Computed values

WMoS2Se2 in Cm was studied in SevenNet-l3i5+D3(BJ) (machine-learned potential), where its formation energy equals -0.81 eV/atom.
Within GGA-PBE, the (010) surface of VPtNi in Imm2 (5.5 Å film) is found to have a mean distance to the nearest neighbour of 2.518 Å, a distance between the film's outermost nuclei of 3.695 Å and a shortest distance between two atoms of 2.494 Å.
A neutral Ga-on-As antisite (next to 4 Ga) in Ga4AlAs5 in Imm2 (30-atom cell) was studied in GGA-PBEsol, where its mean outward shift of the defect site's first shell of neighbours equals -0.021 Å and its largest shift of a host atom equals 0.076 Å.
Within GGA-PBE, TaSiC2 in No. 156 is found to have a lattice constant a of 3.218 Å and a lattice constant c of 5.554 Å.
Within PET-OMAD-S (machine-learned potential), In2GaNAs2 in No. 44 is found to have a lowest optical phonon at the zone centre (negative if imaginary) of 49.42 cm⁻¹.
Zirconium at the hafnium position in HfFe2 in No. 227 (substitution level 1/8) was studied in GGA-PBE (remark: doubtful: it includes the strain energy of another functional's geometry), where its substitution energy equals 0.16 eV.
A 2D sheet of 2H-PbI2 (4L) was studied in PBE+D3(BJ), where its electron affinity equals 3.85 eV.
Sc4AlInN6 in C2/m was studied in GGA-PBEsol, where its bulk modulus equals 211 GPa.
Within GGA-PBE, rock-salt LaSe is found to have a density of states within about 0.4 eV of the Fermi level of 0.515 states/eV per atom.
In experiments on undoped BiCrO3 (monoclinic distorted perovskite, C2/c), the band gap is 1.4 eV (powder, soft X-ray emission and absorption). Within HSE, a neutral O vacancy (6-fold site) in BiCrO3 in R32 (30-atom cell) is found to have a theoretical widest gap near the Fermi level of 1.590 eV, a theoretical gap between filled and empty levels of 1.590 eV, a net spin moment of the cell of 20 μB and a largest spin moment on one atom of 3.651 μB.
Within GGA-PBE, a 2D sheet of ordered In0.5Ga0.5Se in No. 160 (1L) (remark: doubtful) is found to have an electron affinity of 4.44 eV.
The (001) surface of eta-AuSn4 in No. 68 (6.4 Å thin film) was studied in MACE-MPA-0 (machine-learned potential), where its surface energy equals 0.37 J/m2.